First-principles data

Compound	Symmetry	Method	Result	expt.
Mo4Cr2O9	P-3c1	r2SCAN+U	shear modulus 79 GPa; Young's modulus 211 GPa	-
CuO	P4/mbm	r2SCAN meta-GGA	volume 10.2 Å³ per atom	CuO (C2/c): volume 9.85 Å³/atom (diffraction)
NiNa2KO2	I4/mmm	HSE06 hybrid DFT	calculated least direct gap 3.01 eV	-
RuFe3Sc2	P63/mmc	r2SCAN meta-GGA	net moment 1.04 μB per atom	-